Computed values

Task: estimate the r²SCAN+rVV10 result for monoclinic Cu₂In₂Se₃S (#5).
Answer: shear modulus G 24 GPa and modulus of elasticity 64 GPa

Task: estimate the DFT-r2SCAN result for tetragonal Sr₂LuPt₇P₃ (#119).
Answer: shear modulus G 58 GPa and modulus of elasticity 155 GPa

Q: What does DFT-r2SCAN give for trigonal Tl₆Si₂O₇ (#147)?
A: The shear modulus G is 13 GPa and the modulus of elasticity is 31 GPa.

Q: What does r²SCAN+rVV10 give for Bi4GaTe7 (P-3m1)?
A: The shear modulus G is 14 GPa and the modulus of elasticity is 37 GPa.

Q: What does DFT-r2SCAN give for Pt4BeZn3 (P4/mmm)?
A: The shear modulus G is 79 GPa and the modulus of elasticity is 209 GPa.

Task: estimate the DFT-r2SCAN result for InAlS3 (P61).
Answer: shear modulus G 19 GPa and modulus of elasticity 47 GPa

Q: What does r²SCAN+rVV10 give for tetragonal NaCoAs (#129)?
A: The shear modulus G is 32 GPa and the modulus of elasticity is 79 GPa.

Task: estimate the r²SCAN+U result for rhombohedral GaMoF₆ (#148).
Answer: shear modulus G 32 GPa and modulus of elasticity 74 GPa

Q: What does r²SCAN+rVV10 give for orthorhombic Si₂Te (#63)?
A: The shear modulus G is 22 GPa and the modulus of elasticity is 55 GPa.

Task: estimate the r²SCAN+rVV10 result for tetragonal ordered Mg₀.₆Hg₀.₄Se (#119).
Answer: shear modulus G 15 GPa and modulus of elasticity 41 GPa

Task: estimate the r²SCAN+rVV10 result for tetragonal ordered CdTe₀.₂₅S₀.₇₅ (#121).
Answer: shear modulus G 15 GPa and modulus of elasticity 42 GPa

Task: estimate the DFT-r2SCAN result for orthorhombic Tm₃Ru₂Ge₃ (#63).
Answer: shear modulus G 65 GPa and modulus of elasticity 165 GPa

Task: estimate the r²SCAN+U result for tetragonal BaMn₂CmO₆ (#123).
Answer: shear modulus G 103 GPa and modulus of elasticity 259 GPa

Task: estimate the DFT-r2SCAN result for C-type erbium disilicate.
Answer: shear modulus G 67 GPa and modulus of elasticity 177 GPa
When it is measured, the Young's modulus is 182 GPa (beta (type C), ceramic, 300 K, nanoindentation).

Q: What does DFT-r2SCAN give for tetragonal MnGa₂ (#123)?
A: The shear modulus G is 63 GPa and the modulus of elasticity is 151 GPa.

Q: What does r²SCAN+rVV10 give for tetragonal Y₄Cu₂AuSb₈ (#121)?
A: The shear modulus G is 30 GPa and the modulus of elasticity is 79 GPa.

Task: estimate the DFT-r2SCAN result for trigonal Sb₃Te₂ (#164).
Answer: shear modulus G 17 GPa and modulus of elasticity 42 GPa

Task: estimate the r²SCAN+rVV10 result for tetragonal Mg₂HgZnSe₄ (#121).
Answer: shear modulus G 18 GPa and modulus of elasticity 49 GPa

Task: estimate the DFT-r2SCAN result for AgTa3O8 (Ibam).
Answer: shear modulus G 88 GPa and modulus of elasticity 233 GPa

Task: estimate the DFT-r2SCAN result for CsPN2 (Cmce).
Answer: shear modulus G 19 GPa and modulus of elasticity 47 GPa

Q: What does DFT-r2SCAN give for Sr5Rh6O18 (Im-3)?
A: The shear modulus G is 50 GPa and the modulus of elasticity is 130 GPa.

Q: What does DFT-r2SCAN give for inverse Heusler Fe₂CoAl?
A: The shear modulus G is 62 GPa and the modulus of elasticity is 165 GPa.

Task: estimate the DFT-r2SCAN result for trigonal CaCd₂As₂ (#164).
Answer: shear modulus G 33 GPa and modulus of elasticity 82 GPa

Q: What does DFT-r2SCAN give for hexagonal PtSn?
A: The shear modulus G is 48 GPa and the modulus of elasticity is 130 GPa.

Q: What does DFT-r2SCAN give for alpha-samarium metaborate?
A: The shear modulus G is 55 GPa and the modulus of elasticity is 145 GPa.

Task: estimate the DFT-r2SCAN result for hexagonal CsNiI₃ (#194).
Answer: shear modulus G 6 GPa and modulus of elasticity 15 GPa

Task: estimate the DFT-r2SCAN result for orthorhombic ZrTi₂N (#65).
Answer: shear modulus G 96 GPa and modulus of elasticity 237 GPa

Q: What does DFT-r2SCAN give for orthorhombic SnVO₄ (#65)?
A: The shear modulus G is 117 GPa and the modulus of elasticity is 301 GPa.

Q: What does DFT-r2SCAN give for black zinc diphosphide?
A: The shear modulus G is 47 GPa and the modulus of elasticity is 117 GPa.
Measurements on ZnP2 (P41212) find a shear modulus of 39.3 GPa (single crystal, ultrasonic velocities).

Task: estimate the r²SCAN+rVV10 result for tetragonal Ca₂CdN₂ (#139).
Answer: shear modulus G 48 GPa and modulus of elasticity 121 GPa

Q: What does DFT-r2SCAN give for tetragonal Y₂Ir₅P₂ (#123)?
A: The shear modulus G is 119 GPa and the modulus of elasticity is 298 GPa.

Q: What does DFT-r2SCAN give for monoclinic Y₂ScTe₄ (#12)?
A: The shear modulus G is 27 GPa and the modulus of elasticity is 67 GPa.